Calculated properties

AcOH (space group R-3m, no. 166) by MACE-MPA-0 (machine-learned potential) -> formation enthalpy -2.2 eV atom⁻¹
Mo3CrC4 (100) (space group Imm2, no. 44), 7.1 Å film by HLE17 -> E_vac − E_F 4.7 eV
Pd8GaGe2 (space group Immm) by r2SCAN -> formation enthalpy -0.5 eV atom⁻¹
BiNbO4 (space group I41/a), (001) surface, 8.4 Å film by HSE06 -> ⟨d_NN⟩ 1.933 Å, z_max − z_min of the slab's atomic positions 7.433 Å, shortest nearest-neighbor distance 1.787 Å
Pd3Se (space group Cmcm), (110) surface, 13.6 Å film by PBEsol -> γ_surf 1.2 J m⁻²
perovskite potassium metatantalate by HSE06 -> volume 13 Å^3/atom [experimental value: volume = 12.69 Å³/atom (298 K, diffraction)]
BaMgBiF (100) (space group P4/nmm, no. 129), 7.0 Å film by HISS+SOC -> electron affinity 2.5 eV
ordered In0.75Ga0.25P (space group Pm-3m, no. 221) by PBEsol -> volume 19 Å^3/atom
FeCoPd2 (space group I4/mmm, no. 139) by r2SCAN -> magnetization M 1.5 μ_B/atom
Rb2AuBi (space group Cmcm, no. 63), Pt_Au defect, 1 in 8 by BEEF-vdW (remark: doubtful: it includes the strain energy of another functional's geometry) -> substitution energy E_sub 0.8 eV
NpSe3 (space group P21/m, no. 11), freestanding sheet, 2 layers by PBEsol+D4 -> E_vac − E_F 5.4 eV
Ga3AlN2P2 (space group R3m) by r2SCAN+SOC -> density of electronic states g(E) within roughly 0.2 eV on either side of the Fermi level 0.060 states/eV per atom
Mo3Cu4Al4 (space group Cm), neutral Cu vacancy (site 1 of 4), 33-atom cell, from the pure elements by PET-OMat-S (machine-learned potential) -> defect formation energy 1.3 eV
ScZr2In3 (space group Cmmm) by PBEsol -> elastic Debye temperature θ_D 305.2 K
Ni2PO5 (space group Fddd, no. 70), C_P defect, 1 in 4 by r2SCAN -> density of electronic states g(E) within roughly 0.4 eV on either side of the Fermi level 0.351 states/eV per atom, total spin moment m_s of the cell 0.005 Bohr magnetons, largest on-site spin moment 1.367 Bohr magnetons
ordered Sc0.1In0.3Ga0.2Al0.4N (space group C2, no. 5) by MS0 -> calculated band gap E_g 2.0 eV
Ta4Nb2C3 (space group P3m1), neutral Ta-on-Nb antisite (site 1 of 2), 36-atom cell by r2SCAN -> density of electronic states g(E) within roughly 0.4 eV on either side of the Fermi level 0.277 states/eV per atom
Hf2PdGe2 (100) (space group P4/mbm, no. 127), 13.1 Å film by r2SCAN+SOC -> density of electronic states g(E) within roughly 0.2 eV on either side of the Fermi level 0.495 states/eV per atom
ordered Zr5Mo0.5W0.5 (space group P-1, no. 2) by r2SCAN -> average distance d_avg from W to the 8 nearest atoms 2.866 Å
K4InBr5 (001) (space group I4/m, no. 87), 6.5 Å film by r2SCAN -> calculated minimum vertical band gap 4.278 eV
ordered MgGe0.5Si0.5O3 (space group P21/c, no. 14) by HISS -> calculated minimum vertical band gap 7.478 eV
caesium hydride (CsH) (space group P63/mmc, no. 194), (10-10) slab, 11.2 Å film by HSE06 -> electron affinity 0.4 eV
Hg2TeBr3 (space group P21/c, no. 14), V_Te⁰ defect, 24-atom cell, from the pure elements by r2SCAN+D3(BJ) -> defect formation energy 1.3 eV
Ti4V2Co5Ir (space group Cm) by r2SCAN -> formation enthalpy -0.4 eV atom⁻¹
ordered Zr0.5Ti1.5Ta3Si4 (space group P1, no. 1) by r2SCAN+SOC -> calculated band gap E_g 0.0 eV
baddeleyite-type titanium(IV) oxide (space group P21/c, no. 14), Mn_Ti defect, 1 in 8 by r2SCAN -> total spin moment m_s of the cell 3 Bohr magnetons, largest on-site spin moment 2.606 Bohr magnetons
ordered Hf1.5Zr0.5N (space group C2/m, no. 12), F_N defect (next to 4 Hf and 2 Zr), 1 in 12 by SevenNet-0 (machine-learned potential) -> substitution energy E_sub 0.5 eV
LaYInGa (space group P4mm) by LDA -> density of electronic states g(E) within roughly 0.4 eV on either side of the Fermi level 0.620 states/eV per atom
Ti5In4 (110) (space group I4/mmm, no. 139), 21.4 Å film by mBEEF -> density of electronic states g(E) within roughly 0.2 eV on either side of the Fermi level 0.833 states/eV per atom
plumbous oxide (PbO) (space group P63mc, no. 186) by r2SCAN+rVV10 -> unit cell dimension a 3.982 Å, lattice parameter c 12.19 Å, theoretical density 8.857 g/cm3, ⟨d_NN⟩ 2.244 Å, average interlayer spacing 6.095 Å [experimental value: PbO (phase not stated): density = 9.4 g/cm³]
ordered Rb0.5K0.5SnBi (space group P3m1, no. 156) by r2SCAN -> unit cell dimension a 4.559 Å, lattice parameter c 13.33 Å
Ta3MoN4 (110) (space group P2/m, no. 10), 10.0 Å film by HSE06 -> calculated band gap E_g 0.0 eV